DFT results

Crystal & Symmetry & System & Theory & Result & measured \\
\hline
TcVN4H4 & No. 57 & - & r2SCAN+rVV10 & ρ 4.58 g cm⁻³; energy relative to competing phases -18 meV atom⁻¹; cohesive energy (E_coh) 4.56 eV per atom & - \\
Os3PaB & No. 221 & - & r2SCAN+rVV10 & shear modulus of elasticity 150 GPa; elastic modulus (E) 385 GPa & - \\
NaSbTe2 & No. 166 & - & r2SCAN+rVV10 & volume per atom 31 Å^3/atom & - \\
Mg3As2 (magnesium arsenide) & No. 137 & (201) face & r2SCAN+rVV10 & surface formation energy 0.8 J m⁻² & - \\
TiCuNa2O4 & No. 12 & - & r2SCAN+U & net spin moment 0.0 μ_B/atom & - \\
SiO2 (silica) & No. 217 & - & hybrid DFT (HSE06) & calculated lowest direct bandgap 7.66 eV & SiO2 (P42/mnm): optical gap 8.75 eV (single crystal, 290 K, optical absorption threshold) \\
VRuO4 & No. 14 & - & DFT (r2SCAN) & shear modulus of elasticity 100 GPa; elastic modulus (E) 260 GPa & - \\
BePd2Si & No. 4 & - & DFT (r2SCAN) & volume per atom 13 Å^3/atom & - \\
ZnCN2 (zinc cyanamide) & No. 166 & - & hybrid DFT (HSE06) & calculated band gap Eg 3.4 eV & ZnCN2 (I-42d): band gap 4.32 eV (indirect gap) \\
Al3YO6 & No. 12 & temperature: 300, grain: 20 & Boltzmann equation in r2SCAN & Tr(κL)/3 at room temperature from DFT (r2SCAN) and the Boltzmann transport equation 15.60 W m⁻¹ K⁻¹; lattice thermal conductivity along the least conductive direction at room temperature (BTE, r2SCAN) 13.95 W m⁻¹ K⁻¹; lattice thermal conductivity anisotropy ratio κ_max/κ_min at room temperature (BTE, r2SCAN) 1.20; average frequency-normalised phonon linewidth at room temperature (Boltzmann transport, r2SCAN) 1.22 %; Wigner coherence term as a fraction of the total lattice thermal conductivity at room temperature (r2SCAN, Boltzmann transport) 3.37 %; r2SCAN orientationally averaged lattice thermal conductivity κ_lat for 20 nm grains at room temperature 7.2 W m⁻¹ K⁻¹ & - \\
GaY & No. 63 & - & DFT (r2SCAN) & Fermi velocity (RMS average) 4.29 10⁵ m/s; intraband plasma frequency for a-axis polarisation 3.21 eV; b-axis plasma energy ħω_p 2.63 eV; ħω_p,c 3.82 eV & - \\
sulvanite-type copper tantalum telluride & - & temperature: 600, bands: hse06, carriers: holes, doping: 19 & strained cells' stresses (r2SCAN) & P-wave modulus M as provided to AMSET 66 GPa & - \\
Ag2HgAl2 & I4/mmm & - & r2SCAN+rVV10, from the Fermi surface & direction-averaged plasma frequency 8.06 eV & - \\
GaBe2LiSe4 & No. 7 & - & Boltzmann equation in r2SCAN+rVV10 & Wigner coherence term as a fraction of the total lattice thermal conductivity at room temperature (r2SCAN, Boltzmann transport) 0.63 %; lattice thermal conductivity anisotropy ratio κ_max/κ_min at room temperature (BTE, r2SCAN) 1.20; lattice thermal conductivity along the least conductive direction at room temperature (BTE, r2SCAN) 12.96 W m⁻¹ K⁻¹; average frequency-normalised phonon linewidth at room temperature (Boltzmann transport, r2SCAN) 0.75 %; mean phonon thermal conductivity κph at room temperature calculated using r2SCAN with van der Waals corrections 14.4 W m⁻¹ K⁻¹ & - \\
Tl4SnTe3 & I4/mcm & - & r2SCAN+rVV10 & bulk modulus 34 GPa & - \\
Ba2OSe & No. 59 & - & r2SCAN+rVV10 & ΔEf -2.6 eV per atom & - \\